Calculated properties

## Eu2Pd6P3 in P-62m, #189
r2SCAN+rVV10 results
D_calc: 8.97 g/cm³
decomposition energy (negative if stable): 19 meV per atom
cohesive energy per atom: 4.72 eV atom⁻¹
N(E_F): 0.63 per eV per atom

## perovskite sodium nickel fluoride
PBE results
cell volume per atom: 11.8 Å3/atom
experiment: volume 11.42 Å³/atom (293 K, diffraction)

## LuBiPoSe2 in R3m
optB86b-vdW results
cell volume per atom: 29.7 Å3/atom

## TiCuSi2 in P4/nmm, #129
r2SCAN results
D_calc: 5.12 g/cm³
decomposition energy (negative if stable): -1 meV per atom
cohesive energy per atom: 4.91 eV atom⁻¹
N(E_F): 0.47 per eV per atom

## Hf2Ta2O9 in P2/c, #13
r2SCAN results
D_calc: 10.77 g/cm³
decomposition energy (negative if stable): 20 meV per atom
cohesive energy per atom: 7.57 eV atom⁻¹

## Tl3NbO4 in R3m, #160
HSE06 results
computed bandgap: 3.13 eV

## Ni3CuAlSi3 in Pmm2, #25
r2SCAN results
cell volume per atom: 11.8 Å3/atom

## GeS2Br6F6 in P-3, #147
r2SCAN+D4 results
formation energy per atom: -1.07 eV atom⁻¹

## HfNb2B4 in Immm
r2SCAN results
B_0: 268 GPa
shear elastic modulus: 225 GPa
E-modulus: 528 GPa

## LaNb8N in P4/nmm
r2SCAN results
cell volume per atom: 19.0 Å3/atom

## Rb3Mn2As2Cl in I4mm, #107
r2SCAN+rVV10 results
cell volume per atom: 30.0 Å3/atom

## zinc indium sulfide (ZnIn2S4) in Imma, #74, element: Zn
PET-MAD, harmonic (on a structure that the potential relaxed and DFT didn't) results
lowest Γ-point optical phonon frequency from a machine-learned potential (negative if imaginary): 44 cm⁻¹
MLIP highest zone-center phonon frequency without the non-analytical correction: 377 cm⁻¹
MLIP-predicted frequency of the softest cell-doubling mode (negative for an unstable mode): 41 cm⁻¹
imaginary soft-mode frequency from an ML potential (most negative value, 0 if none): 0 cm⁻¹
MLIP maximum phonon frequency: 381 cm⁻¹
mean phonon frequency ⟨ω⟩ (MLIP): 189 cm⁻¹

## L10 CoNi in P4/mmm
r2SCAN results
computed bandgap: 0.00 eV

## lead sulfate (PbSO4) in I41/a, #88
HSE06 results
computed E_g (direct): 5.59 eV

## PmNiO3 in Imma, #74
r2SCAN+U results
D_calc: 7.63 g/cm³
decomposition energy (negative if stable): 11 meV per atom
N(E_F): 0.04 per eV per atom

## cotunnite-type zirconia in Pnma, #62
r2SCAN+rVV10 results
cell volume per atom: 10.0 Å3/atom
experiment: ZrO2 (P21/c): volume 11.70 Å³/atom (diffraction)

## Sr2Ni3O6 in R-3c, #167
r2SCAN+U results
formation energy per atom: -1.66 eV atom⁻¹

## TiRuO4 in P-421m, #113
r2SCAN+U results
cell volume per atom: 10.6 Å3/atom

## CsBiS2 in P21/c, #14
r2SCAN results
magnetization M: 0.00 μ_B/atom

## SnMo2O8 in P-3m1
r2SCAN+rVV10 results
computed bandgap: 4.14 eV

## Li3Ru in Cmcm
r2SCAN results
remark: the magnetic order is undecided
site magnetic moment (max.): 1.38 μB
saturation magnetic polarisation J_s: 0.24 T
magnitude of the spin polarization at the Fermi level: 58 %
FM stabilisation energy against the most favourable competing order: 0.9 meV per magnetic atom

## PbZnF6 in R-3, #148
r2SCAN results
magnetization M: 0.00 μ_B/atom

## Cs3AuPb4 in Pmmn, #59
r2SCAN+rVV10 results
cell volume per atom: 43.6 Å3/atom

## B2Te2O7 in C2, #5
r2SCAN results
D_calc: 4.87 g/cm³
decomposition energy (negative if stable): 3 meV per atom
cohesive energy per atom: 5.08 eV atom⁻¹